Simulation summary

Mn2SSe2, two-dimensional (2D) nanosheet by r2SCAN+rVV10 (remark: doubtful) -> workfunction 5.7 eV
Zr2Sc2Co3Ga (space group P4mm), 2 + 2 superlattice by SOGGA11 -> net spin moment 0.2 μ_B/atom
PdAu (space group P-3m1), (3+3) SL by PET-OMat-S (machine-learned potential) -> mean atomic volume 17 A^3/atom
Hf3Zr3FeSe2 (space group P-62m), (1+1) SL by MACE-MPA-0 (machine-learned potential) -> G_VRH 54.70 GPa, modulus of elasticity (Hill average) 145.2 GPa, elastic tensor component C11 192.2 GPa, elastic tensor component C12 110.3 GPa, elastic tensor component C13 114.2 GPa, elastic tensor component C33 201.3 GPa
Ir2SnPb (space group P-6m2) by GGA-PBEsol -> calculated bandgap 0.0 eV
Ta2Ti2WRu3 (space group P4/mmm), (4+4) SL by HSE -> bulk modulus B 247 GPa
Zr2Ti2Mn3Rh (space group P4/mmm), (4+4) SL by r²SCAN (remark: doubtful) -> mass density 6.860 g/cm^3, average nearest-neighbour interatomic distance 2.758 Å, lattice parameter a 3.114 Å, unit-cell parameter c 27.26 Å, average distance from Ti to its 14 nearest neighbors 2.862 Å, average distance from Zr to its 14 nearest neighbors 3.078 Å
Rh8CuNi (space group P4/nmm), (2+2) SL by MACE-MPA-0 (machine-learned potential) -> bulk modulus B 240 GPa
omega-Mo by r²SCAN -> mean atomic volume 16 A^3/atom [experiment: Mo (Im-3m): volume = 15.59 Å³/atom (diffraction)]
SnO2 (space group P42/nmc) by HSE -> mass density 7.335 g/cm^3, average nearest-neighbour interatomic distance 2.010 Å, lattice parameter a 3.540 Å, unit-cell parameter c 5.446 Å, average distance from Sn to its 4 nearest neighbors 2.010 Å [experiment: SnO2 (cassiterite, P42/mnm): density = 6.9 g/cm³ (specific gravity)]
tetragonal NbRu by r²SCAN -> mean atomic volume 16 A^3/atom [experiment: volume = 15.88 Å³/atom (diffraction)]
Zr2Si (space group P4/nmm) by v2-sregTM -> density of electronic states g(E) within roughly 0.4 eV on either side of the Fermi level 0.722 states/eV per atom
BaSr3In4As2P2 (space group Cm), 2 + 2 superlattice by HISS (remark: doubtful) -> density of electronic states g(E) within roughly 0.4 eV on either side of the Fermi level 0.167 states/eV per atom
NaCuClI (space group P3m1) by HSE -> conduction-band effective mass 0.28 m0
SrNiCuGe (space group P6_3mc) by PET-OMat-S (machine-learned potential) -> bulk modulus B 61 GPa
Sc4Os3Ru3Co2 (space group R-3m), 1 + 1 superlattice by GGA-PBEsol -> mean atomic volume 15 A^3/atom
ScIr3B2 (space group P6/mmm) by r²SCAN -> ΔEf -0.7 eV per atom
HfInN2 (space group P4/mmm), (3+3) SL by HSE (remark: doubtful: it includes the strain energy of another functional's geometry) -> ΔEf -0.7 eV per atom
CaCdSi2O6 (space group P4/mmm), 1 + 1 superlattice by HSE -> ΔEf -2.4 eV per atom
Ag2SiTeSe2 (space group Cmc2_1) by SevenNet-0+D3(BJ) (machine-learned potential) (remark: doubtful: it relaxed to a cell whose proportions differ from the given one's by over 8%) -> G_VRH 8.06 GPa, modulus of elasticity (Hill average) 22.67 GPa, highest Gamma-point phonon wavenumber of the calculated cell 453.4 cm⁻¹, polycrystalline Poisson's ratio ν (Hill average) 0.407, longitudinal wave speed cL in a polycrystal 2.985 km s⁻¹, vt (polycrystal) 1.184 km s⁻¹
ScInNb2O8 (space group P21), 2 + 2 superlattice by HSE -> calculated bandgap 4.0 eV
Mg4TiIn (space group Amm2) by GGA-PBEsol -> calculated bandgap 0.0 eV
Nb3Co (space group Pm-3n) by LDA -> density of electronic states g(E) within roughly 0.4 eV on either side of the Fermi level 1.052 states/eV per atom
YPt2Ge (space group P6_3/mmc) by r²SCAN -> ΔEf -1.1 eV per atom